Simulation summary

When RbScO2 [P63/mmc] (+2% uniaxial strain along [1-100]) is calculated with HSE06, the volume is 14.8 Å³ per atom. Experiment gives unstrained RbScO2 (P63/mmc) a volume of 14.63 Å³/atom (diffraction).

We ran vdW-DF on Mg2SeTe [I-42d] (at 6 GPa) and found that its volume is 28.1 Å³ per atom.